Calculated properties

2H-InAs was studied in CAM-B3LYP, where its calculated widest gap near the Fermi level equals 2.481 eV and its calculated gap between filled and empty levels equals 2.481 eV. Experimentally, InAs (wurtzite, P63mc) has a band gap of 0.48 eV (nanostructure, 10 K, polarized photocurrent spectroscopy).
Sc2GaAl5N8 (No. 8) was studied in WC, where its calculated widest gap near the Fermi level equals 3.392 eV and its calculated gap between filled and empty levels equals 3.392 eV.
Zn-site Sn (Sn_Zn) in ZnGeO3 (No. 62) (1 out of 8) was studied in DD-r²SCANH, where its calculated widest gap near the Fermi level equals 2.710 eV and its calculated gap between filled and empty levels equals 1.831 eV.
Within HISS, C40 CrSi2 (No. 180) is found to have a calculated widest gap near the Fermi level of 1.846 eV and a calculated gap between filled and empty levels of 1.846 eV. When it is measured, the band gap is 0.36 eV (single crystal, indirect, optical).
Within DFT-HSE06, a neutral Ar interstitial in Li2BaCaP2 (P-3m1) (54-atom cell) is found to have a calculated widest gap near the Fermi level of 1.362 eV and a calculated gap between filled and empty levels of 1.362 eV.
A neutral Te vacancy in Zn4S3Te (P-4m2) (32-atom cell) was studied in DFT-PBEsol, where its calculated widest gap near the Fermi level equals 1.067 eV and its calculated gap between filled and empty levels equals 1.067 eV.
Within DFT-PBEsol, a neutral Li interstitial (Li_i) in ordered ZnS0.5Se0.5 (No. 25) (24 atoms per supercell) is found to have a calculated widest gap near the Fermi level of 1.505 eV and a calculated gap between filled and empty levels of 0.000 eV.
Within DFT-HSE06, S-site Te (Te_S) (next to 3 Cu and 1 Si) in Cu2SiS3 (No. 36) (1 out of 18) is found to have a calculated widest gap near the Fermi level of 2.260 eV and a calculated gap between filled and empty levels of 2.260 eV. Experimentally, undoped Cu2SiS3 (phase not stated) has a band gap of 2.56 eV.
A neutral Sr vacancy defect (Vac_Sr) in SrHgO2 (No. 166) (28 atoms per supercell) was studied in DFT-PBEsol, where its calculated widest gap near the Fermi level equals 2.464 eV and its calculated gap between filled and empty levels equals 0.000 eV.
Within r²SCANh, Ge-site Fe (Fe_Ge) in ScGeNbO6 (No. 102) (25% Fe substitution) is found to have a calculated widest gap near the Fermi level of 1.338 eV, a calculated gap between filled and empty levels of 1.338 eV, a net spin moment of the cell of 4 μB and a largest spin moment on one atom of 3.401 μB.
Within DFT-HSE06, Se-site Cl (Cl_Se) in BaAg2SnS3Se (No. 1) (1 out of 4) is found to have a calculated widest gap near the Fermi level of 0.775 eV and a calculated gap between filled and empty levels of 0.000 eV.
Ga substituting for B in In3BN4 (P63mc) (25% Ga) was studied in DSH, where its calculated widest gap near the Fermi level equals 1.177 eV and its calculated gap between filled and empty levels equals 1.177 eV.
Within DFT-HSE06, Pb-site Ga (Ga_Pb) (next to 3 S and 3 Te) in Pb7S2Te5 (No. 2) (1 out of 14) (remark: doubtful: the cells may differ in a second way, such as a distortion that only some of them made, so their differences needn't come from the stated change) is found to have a calculated widest gap near the Fermi level of 0.875 eV and a calculated gap between filled and empty levels of 0.000 eV.
SrBi2O4 (No. 12) was studied in DSH, where its calculated widest gap near the Fermi level equals 4.521 eV and its calculated gap between filled and empty levels equals 4.521 eV.
Within DD-r²SCANH, I-site Cl (Cl_I) in Rb3OI (No. 221) (1 out of 7) is found to have a calculated widest gap near the Fermi level of 3.232 eV and a calculated gap between filled and empty levels of 3.232 eV.
Co-site Pt (Pt_Co) in ThCoSb (No. 216) (1 out of 8) was studied in r²SCAN+rVV10, where its calculated widest gap near the Fermi level equals 0.714 eV and its calculated gap between filled and empty levels equals 0.000 eV.
In3GaP2As2 (No. 160) was studied in B3LYP (remark: doubtful: the k-mesh, or the interpolation on it, may be too coarse), where its calculated widest gap near the Fermi level equals 0.623 eV and its calculated gap between filled and empty levels equals 0.623 eV.
Within rVV10, Si-site vanadium in orthorhombic SiSe2 (No. 72) (1 out of 12) is found to have a calculated widest gap near the Fermi level of 0.675 eV and a calculated gap between filled and empty levels of 0.675 eV. Experimentally, undoped SiSe2 (phase not stated) has a band gap of 2.4 eV.
BaSr2AlO4F (No. 140) was studied in HSEsol, where its calculated widest gap near the Fermi level equals 6.206 eV and its calculated gap between filled and empty levels equals 6.206 eV.
O-site H (H_O) in zircon GdVO4 (1 out of 24) was studied in DFT-HSE06, where its calculated widest gap near the Fermi level equals 2.593 eV, its calculated gap between filled and empty levels equals 1.638 eV, its net spin moment of the cell equals 43 μB and its largest spin moment on one atom equals 6.942 μB.
RbHg2InTe4 (No. 23) was studied in DFT-HSE06, where its calculated widest gap near the Fermi level equals 2.021 eV and its calculated gap between filled and empty levels equals 2.021 eV.
Al-site Zn (Zn_Al) (next to 3 As and 1 P) in Al2BPAs2 (No. 156) (1 out of 8) was studied in mBEEF, where its calculated widest gap near the Fermi level equals 0.649 eV and its calculated gap between filled and empty levels equals 0.000 eV.
A 2D form of Ge6SnSe8 was studied in GAM, where its calculated widest gap near the Fermi level equals 0.702 eV and its calculated gap between filled and empty levels equals 0.702 eV.
A neutral H interstitial (H_i) in Ga5AlAs2Sb4 (No. 8) (36 atoms per supercell) was studied in r²SCAN+D4, where its calculated widest gap near the Fermi level equals 0.230 eV and its calculated gap between filled and empty levels equals 0.000 eV.
Si-site Ru (Ru_Si) in orthorhombic SiS2 (1 out of 16) was studied in DFT-HSE06, where its calculated widest gap near the Fermi level equals 1.876 eV, its calculated gap between filled and empty levels equals 1.876 eV, its net spin moment of the cell equals 2 μB and its largest spin moment on one atom equals 1.254 μB.
Within MS1, C-site As (As_C) (site 2 of 2) in 4H-SiC (No. 186) (1 out of 36) is found to have a calculated widest gap near the Fermi level of 2.390 eV and a calculated gap between filled and empty levels of 0.000 eV. In the lab, undoped SiC (4H, P63mc) shows a band gap of 3.2 eV (scanning tunnelling spectroscopy).
Within DFT-HSE06, N-site O (O_N) (next to 4 In) in ordered In0.5Ga0.5N (No. 115) (1 out of 16) is found to have a calculated widest gap near the Fermi level of 0.955 eV and a calculated gap between filled and empty levels of 0.000 eV. Measurements on In0.5Ga0.5N (alloy, wurtzite, P63mc) find a band gap of 1.75 eV (film, 295 K, optical absorption).
Within DFT-HSE06, Zn5STe4 (Cm) is found to have a calculated widest gap near the Fermi level of 1.923 eV and a calculated gap between filled and empty levels of 1.923 eV.
La2YLuO6 (No. 14) was studied in DFT-HSE06, where its calculated widest gap near the Fermi level equals 6.385 eV and its calculated gap between filled and empty levels equals 6.385 eV.
Te-site Se (Se_Te) (site 2 of 4) in Hg2ZnSTe2 (No. 8) (1 out of 12) was studied in B1WC (remark: doubtful), where its calculated widest gap near the Fermi level equals 0.481 eV and its calculated gap between filled and empty levels equals 0.481 eV.
Within r²SCANh, a neutral Ga-on-Al antisite (Ga_Al) (site 3 of 3) in Ga3Al3AsSb5 (No. 156) (36 atoms per supercell) is found to have a calculated widest gap near the Fermi level of 0.824 eV and a calculated gap between filled and empty levels of 0.824 eV.
Within DFT-HSE06, a neutral O vacancy (next to 2 Pt and 1 Sn) in a sheet of SnPtO4 (36-atom cell) is found to have a calculated widest gap near the Fermi level of 2.332 eV and a calculated gap between filled and empty levels of 2.332 eV.